Calculations on SiOSe in P21/c with DFT (r2SCAN) yield a volume per atom of 22 Å^3/atom.

Calculations on AgIn6Se7 in R-3 with DFT-PBEsol yield a volume per atom of 24 Å^3/atom.

With DFT (r2SCAN), we obtain for rock-salt ScAs in Fm-3m (nonmagnetic calculation) a volume per atom of 21 Å^3/atom. In experiments on ScAs (Fm-3m), the volume is 20.39 Å³/atom (diffraction).

With DFT-PBEsol, we obtain for Ni3ZnGe2 (nickel zinc germanide) in P6/mmm a volume per atom of 14 Å^3/atom.

Calculations on 1T-Li2NiO2 with r2SCAN+U yield a volume per atom of 8 Å^3/atom. In the lab, Li2NiO2 (Immm) shows a volume of 9.39 Å³/atom (diffraction).

Calculations on Ti3BeB5 in Cmcm with DFT (r2SCAN) yield a volume per atom of 9 Å^3/atom.

With DFT (r2SCAN), we obtain for TaNb2O6 (tantalum niobium oxide) in P42/mnm a volume per atom of 12 Å^3/atom.

Calculations on CoPt intermetallic in Pmma with DFT (r2SCAN) yield a volume per atom of 13 Å^3/atom. When CoPt (P4/mmm) is measured, the volume is 13.34 Å³/atom (diffraction).

With r2SCAN+rVV10, we obtain for Pb3Rh2Se3 (lead rhodium selenide) in R-3 a volume per atom of 24 Å^3/atom.

With DFT-PBEsol, we obtain for TaB2 in R-3m a volume per atom of 9 Å^3/atom. In the lab, TaB2 (P6/mmm) shows a volume of 8.98 Å³/atom (diffraction).

Calculations on Y6Al2C (yttrium aluminum carbide) in Fm-3m with DFT (r2SCAN) yield a volume per atom of 25 Å^3/atom.

With r2SCAN+U, we obtain for NiRhTeO6 in P42nm a volume per atom of 11 Å^3/atom.

Calculations on Si3C2S2 in P42/nmc with r2SCAN+D4 yield a volume per atom of 14 Å^3/atom.

Calculations on ZnThN2 (zinc thorium nitride) in Cm with hybrid DFT (HSE06) yield a volume per atom of 16 Å^3/atom.

Calculations on HoBeB4 in Cmmm with DFT (r2SCAN) yield a volume per atom of 9 Å^3/atom.

With DFT (r2SCAN), we obtain for AgBO2 in Cc a volume per atom of 14 Å^3/atom.